DFT results

Within DFT (PBEsol), a boron atom occupying a nitrogen lattice site in HfMoN2 in P-6m2 (on 1 of 18 sublattice sites) is found to have a substitution energy of 1.50 eV.
The (001) surface of monoclinic HfO2 in P21/c (5.2 Å film) was studied in r2SCAN meta-GGA, where its surface energy equals 1.46 J/m².
ordered HgS0.2Se0.8 in R3m was studied in DFT (PBEsol), where its lowest optical phonon at the zone centre (negative if imaginary) equals 17.20 cm⁻¹.
Ge2N8Si3Sn in Pm was studied in r2SCAN meta-GGA, where its calculated widest gap near the Fermi level equals 2.781 eV and its calculated gap between filled and empty levels equals 2.781 eV.
Within SevenNet-0 (machine-learned potential), a (10-10)-oriented hexagonal-diamond germanium surface (H-passivated thin film, t = 10.4 Å) is found to have a surface energy relative to the bulk and H2 molecules of 0.078 J/m².
Within r2SCAN meta-GGA, a (11-20)-oriented CSc2Se surface in R3m (t_film = 9.5 Å) is found to have an ionization energy of 3.82 eV.
a (0 0 1)-oriented Ge4Si2Ta3 surface in C222 (t_film = 20.0 Å) was studied in DFT (PBE) (remark: doubtful: it includes the strain energy of another functional's geometry), where its surface energy equals 1.66 J/m².
A 2D sheet of 2H-molybdenum(IV) telluride in P63/mmc (thickness of 2 layers) was studied in HSE06@PBE, where its electron affinity equals 3.54 eV. In the lab, MoTe2 (P63/mmc) shows an electron affinity of 4.14 eV (film, 5.6 nm, UPS valence edge combined with the Tauc gap).
Within DFT (PBE), ordered Mg0.5Zn0.5O in P3m1 is found to have a volume of 12.3 Å³ per atom.
Within TPSS, an aluminum atom occupying a silicon lattice site (site 1 of 4) in C2HfSi in Cm (on 1 of 12 sublattice sites) (remark: doubtful: it includes the strain energy of another functional's geometry) is found to have a substitution energy of 0.49 eV.
Within DFT (PBEsol), a (0 1 0)-oriented CN2Ta3 surface in Amm2 (t_film = 13.7 Å) is found to have a mean distance to the nearest neighbour of 2.059 Å, a distance between the film's outermost nuclei of 12.77 Å and a shortest distance between two atoms of 1.978 Å.
A neutral O vacancy in O3-NaCoO2 in R-3m (28-atom cell, from the pure elements) was studied in r2SCAN meta-GGA, where its formation energy equals 4.37 eV.
ordered In0.5Ga0.5Te in R-3m was studied in r2SCAN meta-GGA, where its lattice constant a equals 4.282 Å and its lattice constant c equals 20.98 Å.
A 2D sheet of AlOCl (aluminum oxide chloride) in Pmmn (thickness of 2 layers) was studied in r²SCAN+D3(BJ), where its mean distance to the nearest neighbour equals 2.001 Å, its height between the outermost atoms equals 12.76 Å and its mean spacing of the layers equals 7.780 Å.
Within DFT (PBE), the (110) surface of TiCoCuAl in P4mm (4.0 Å film) is found to have a density of states within about 0.2 eV of the Fermi level of 0.861 states/eV per atom.
Within DFT (PBEsol), Ga3Al2As5 in R3m is found to have a lattice constant a of 4.007 Å, a lattice constant c of 49.04 Å, a density of 4.658 g/cm³, a mean distance to the nearest neighbour of 2.452 Å and a shortest distance between two atoms of 2.448 Å.
Within optB86b-vdW, a sheet of MgAu2SiS4 in Pmn21 (2 layers) is found to have an electron affinity of 3.72 eV.
A 2D sheet of In6SSe5 in Cm (layer number N = 1) was studied in RPBE, where its calculated band gap equals 1.75 eV.
The (0 0 1) surface plane of CdSb (cadmium monoantimonide) in Pbca (t_film = 12.8 Å) was studied in WC, where its surface energy equals 0.35 J/m².
Within RPBE+D3, a neutral As vacancy (site 2 of 3) in Ga5AlP3As3 in Pm (24-atom cell, from the pure elements) (remark: doubtful: it includes the strain energy of another functional's geometry) is found to have a formation energy of 3.28 eV.
Within r²SCAN+rVV10, a (0 1 0)-oriented C6Ta4TiW surface in C2/m (t_film = 4.7 Å) is found to have a work function of 4.24 eV.
Within PBE0@PBE, a (0 0 1)-oriented PbCl2-type strontium difluoride surface (t_film = 14.8 Å) is found to have a calculated band gap of 8.76 eV.
Within r2SCAN meta-GGA, Al substituting for Zn in MgZnSe2 in R3m (1 in 7) is found to have a substitution energy of 1.20 eV.
Within DFT (PBE), a (11-20) slab of AsPSiZn (ca. 8 Å thick, in the ordered crystal's own setting, outermost As sites occupied by Sb) is found to have a mean distance to the nearest neighbour of 2.344 Å, a height between the outermost atoms of 7.231 Å and a distance from a replaced site to the nearest atom of the rest of the film of 2.534 Å.
Within PBE+D3(BJ), a 2D sheet of HfS3 (hafnium trisulphide) in P21/m (thickness of 2 layers) is found to have an electron affinity of 4.84 eV.
Within DFT (PBE), the (11-20) surface of MnFeNi in P3m1 (6.1 Å film) (remark: doubtful: it includes the strain energy of another functional's geometry) is found to have a surface energy of 2.85 J/m².
a (1 0 0)-oriented AsGaNi2 surface in Pmn21 (t_film = 6.9 Å) was studied in DFT (PBEsol), where its density of states within about 0.2 eV of the Fermi level equals 0.509 states/eV per atom.
A neutral aluminum vacancy defect (site 1 of 2) in ordered Ga0.5Al1.5O3 in R-3 (40-atom supercell) was studied in r²SCAN+rVV10, where its net spin moment of the cell equals 3 μB and its largest spin moment on one atom equals 0.296 μB.
As4S4TeSe in Imm2 was studied in rev-vdW-DF2, where its volume equals 26.3 Å³ per atom.
A manganese atom occupying a titanium lattice site in Ge2HfSi2Ti in F222 (on 1 of 6 sublattice sites) was studied in r2SCAN meta-GGA, where its substitution energy equals 1.81 eV.
Within DFT (PBEsol), the (110) surface of Mg4ZnO5 in C2/m (8.5 Å film) is found to have a surface energy of 2.41 J/m².
Within DFT (PBE), GeO8PbSiSn in Pmmm (remark: doubtful: it includes the strain energy of another functional's geometry) is found to have a formation energy of -1.47 eV per atom.